With LDA, we obtain for zinc vanadium oxide (Zn3V2O8) (P-1) (under 10 GPa pressure) an atomic volume of 10.1 Å³/atom. With r2SCAN, we obtain for strontium zinc oxide (SrZnO2) (Pnma) (under 4 GPa pressure) an atomic volume of 13.2 Å³/atom. As measured, SrZnO2 (Pnma) at ambient pressure has a volume of 13.90 Å³/atom (diffraction).